Computed values

We ran r²SCAN on ZrO2 [P42/nmc] (+1% biaxial strain in the (100) plane) and found that its average volume per atom is 11 Å³/atom. In the lab, unstrained ZrO2 (P42/nmc) shows a volume of 11.13 Å³/atom (diffraction).

We ran SCAN+rVV10 on CsRbCl2 [P4/mmm] and found that its average volume per atom is 32 Å³/atom.

When B4PAs2Sb [Pmm2, No. 25] (+0.5% biaxial strain in the (100) plane) is calculated with GGA-PBEsol, the average volume per atom is 14 Å³/atom.

When MnIrPtAu [Pmmm, No. 47] is calculated with PET-OMat-S (machine-learned potential) (remark: not the ground state), the average volume per atom is 15 Å³/atom.

We ran r2SCAN-L on MgAuSb [F-43m, No. 216] and found that its average volume per atom is 23 Å³/atom.

We ran GGA-PBEsol on SnC7 [P-43m] and found that its average volume per atom is 8 Å³/atom.

We ran rigid-ion Morse (force field) on SnGeSiO6 [P312, No. 149] (-3% biaxial strain in the (0001) plane) and found that its average volume per atom is 10 Å³/atom.

When LuGeS [P4/nmm, No. 129] is calculated with HSE, the average volume per atom is 20 Å³/atom.

When Ba3Lu4O9 [R32] (-2% biaxial strain in the (0001) plane) is calculated with r²SCAN, the average volume per atom is 16 Å³/atom. Measurements on unstrained Ba3Lu4O9 (R3) find a volume of 16.24 Å³/atom (diffraction).

We ran r²SCAN on Ru3PtGeSi3 [P4mm] and found that its average volume per atom is 13 Å³/atom.

When MgScPdIn [F-43m, No. 216] is calculated with GGA-PBEsol, the average volume per atom is 19 Å³/atom.

When Ir2Ag5 [C2/m] is calculated with PET-OMat-S (machine-learned potential), the average volume per atom is 17 Å³/atom.